ZrS₃ (zirconium trisulfide), chlorine-on-sulfur substitution (Cl(S)) (3-fold site) in a sheet, dopant: Cl, 8.33%
functional: DFT-r2SCAN
remark: doubtful
work function: 5.88 eV

K2MnSe2 (Ibam)
functional: DFT-r2SCAN
remark: not the ground state
lattice constant a: 7.086 Å
lattice constant b: 13.24 Å
lattice constant c: 6.525 Å
measured: a = 7.166, b = 13.193, c = 6.44 Å (diffraction, on the paper's own axes)